[DD-r2SCANH] Cd2TaNbO7 (space group Cm): calculated band gap = 5.9 eV
[HSE12s] TaNb2MoW12 (space group Fmmm): calculated band gap = 0.0 eV
[HISS] Pt₅Sn(100) slab (space group C2/m, #12), 16.7 Å thick film: calculated band gap = 0.0 eV
[HISS] Ti₅Ru₄Al(110) slab (space group P4/mmm, #123), 8.7 Å thick film: calculated band gap = 0.0 eV
[DFT-HSE06] Ta₂CrSe₆ (space group C2/m, #12): calculated band gap = 0.0 eV
[HISS] Fr₂RbSb(0001) slab (space group P6₃/mmc, #194), 6.0 Å thick film: calculated band gap = 0.6 eV
[DFT-HSE06] Y₆AuSe₅ (space group C2/m, #12): calculated band gap = 0.0 eV
[DFT-r2SCAN] Pt₈PdAl₂(100) slab (space group C2/m, #12), 13.3 Å thick film: calculated band gap = 0.0 eV
[optPBE-vdW] W2CoRh (space group P1): calculated band gap = 0.0 eV
[DFT-PBEsol] K4BeP2 (space group R-3m), (11-20) surface, 8.3 Å film: calculated band gap = 0.4 eV
[DFT-HSE06] Ga2Al2NP3 (space group P3m1): calculated band gap = 0.9 eV
[DFT-HSE06] BaPtSi₃(100) slab (space group I4mm, #107), 11.0 Å thick film: calculated band gap = 0.0 eV [experiment: bulk BaPtSi3 (I4mm): band gap 0 eV (a metal, no gap)]
[DFT-HSE06] ZrTi₃Ta₆Si₈ (space group P1, #1): calculated band gap = 0.0 eV
[DFT-HSE06] Zn₄Ge₄Te₃Se (space group P3m1, #156): calculated band gap = 0.0 eV
[DFT-HSE06] ZrMnPt₂, (100) surface slab, thickness ≈ 8 Å, Co substituted for the outermost Mn: calculated band gap = 0.0 eV
[DFT-HSE06] MgPtPd₄(010) slab (space group Cmmm, #65), 5.8 Å thick film: calculated band gap = 0.0 eV